Calculated properties

When a neutral vacancy on the carbon sublattice (VC) in Hf2CN (No. 160) (28-atom simulation cell) is calculated with GGA-PBEsol, the DOS within ~0.4 eV of EF is 0.414 states/eV per atom.

We ran LDA on a neutral vacancy on the bismuth sublattice (VBi) (site 1 of 4) in Bi8Ni3Ca4 (No. 115) (supercell size: 30 atoms, reference: pure elements) (remark: doubtful: it includes the strain energy of another functional's geometry) and found that its ΔEf is 1.1 eV.

When Y3LaSi4 (No. 8) is calculated with HSE, the average volume per atom is 23 A^3/atom.

We ran HSE on the (001) surface plane of scheelite-type europium orthovanadate (8.5 Å thick layer) and found that its total magnetic moment per atom is 1.0 μB per atom.

We ran OFR2 on bismuth substituting for selenium (BiSe) (site 9 of 9) in MoTa4SSe9 (No. 8) (1 of 27 replaced) (remark: doubtful: it includes the strain energy of another functional's geometry) and found that its energy of substitution is 2.1 eV.

We ran r²SCAN on the (100) surface plane of In3PtBa (No. 129) (7.2 Å thick layer) and found that its γ_surf is 0.7 J m-2.

Measurements on NbSi2 (P6422) find a formation enthalpy of -138.2 kJ/mol. When hexagonal niobium disilicide is calculated with r2SCAN+SOC (remark: doubtful: it includes the strain energy of another functional's geometry), the E_form is -0.5 eV atom⁻¹.

When Zn5PdPt4 (No. 123) is calculated with HISS, the DOS within ~0.2 eV of EF is 0.176 states/eV per atom.

When ordered AlAs0.25P0.25Sb0.5 (No. 5) is calculated with GW (G0W0 from r2SCAN), the calculated Eg is 1.8 eV.

When the (010) surface plane of Zn2Ni4Y2La (No. 12) (4.1 Å thick layer) is calculated with vdW-DF3-opt1, the work function φ is 2.9 eV.

We ran GGA-PBEsol on tellurium substituting for bromine (Te_{Br}) in VCs2Br6 (No. 225) (1 of 24 replaced) and found that its DOS within ~0.4 eV of EF is 0.467 states/eV per atom, its spin polarization near EF is 73.15 %, its net magnetic moment of the simulation cell (spin only) is 3.001 Bohr magnetons and its maximum spin magnetic moment on a single atom is 1.066 Bohr magnetons.

When Hf5Te4 (I4/m) is calculated with HSE03, the calculated Eg is 0.0 eV.

When Hf substituting for Sc (10-fold site) in Sc3Pd2 (R-3) (1 in 18) is calculated with GGA-PBEsol, the DOS within ~0.4 eV of EF is 1.097 states/eV per atom.

When the (110) surface plane of B2 PtSc (13.8 Å thick layer) is calculated with HSE (remark: doubtful: it includes the strain energy of another functional's geometry), the γ_surf is 1.3 J m-2.

We ran r2SCAN+D3(BJ) on gallium substituting for indium (GaIn) (site 1 of 5) in Al2In5Sb7 (No. 8) (1 of 15 replaced) and found that its energy of substitution is 0.0 eV.

In the lab, NpAl4 (Imma) shows a = 4.42 Å (X-ray diffraction, on the paper's own axes) and a density of 6.037 g/cm³ (X-ray density). We ran GGA-PBEsol on NpAl4 (Imma) (remark: not the ground state) and found that its unit-cell edge length a is 4.396 Å, its b is 6.043 Å, its cell length c is 13.72 Å, its density ρ is 6.288 g cm⁻³, its mean NN distance is 2.760 Å and its shortest nearest-neighbor distance is 2.603 Å.

We ran GGA-PBEsol on PdCo3Fe4 (No. 141) and found that its total magnetic moment per atom is 2.1 μB per atom.

When arsenic substituting for germanium (AsGe) (site 2 of 7) in SnGe6 (No. 44) (1 of 24 replaced) is calculated with r²SCAN, the DOS within ~0.4 eV of EF is 0.147 states/eV per atom.

We ran r²SCAN on a neutral vacancy on the indium sublattice (VIn) in In3Cu2Y3 (No. 157) (supercell size: 24 atoms, reference: pure elements) and found that its ΔEf is 2.0 eV.

We ran BEEF-vdW on the (110) surface of TiFe2In (P4/mmm) (6.4 Å film) (remark: doubtful) and found that its DOS within ~0.2 eV of EF is 1.310 states/eV per atom, its spin polarization near EF is -48.15 % and its maximum spin magnetic moment on a single atom is 2.000 Bohr magnetons.

When Ti2NaO4 (No. 227) is calculated with GGA-PBEsol, the DOS within ~0.4 eV of EF is 0.337 states/eV per atom.

We ran SevenNet-0+D3(BJ) (machine-learned potential) on a neutral cadmium-on-lead antisite defect (CdPb) in Cd3PbS4 (No. 6) (supercell size: 32 atoms, reference: pure elements) and found that its ΔEf is -0.5 eV.

When the (010) surface plane of MnGa2O4 (manganese gallate) (No. 12) (4.5 Å thick layer) is calculated with GGA-PBEsol (remark: not the ground state), the work function φ is 4.0 eV.

We ran GGA-PBEsol on Cl substituting for S in Pt2SSe (P-4m2) (1 in 8) and found that its energy of substitution is 1.4 eV.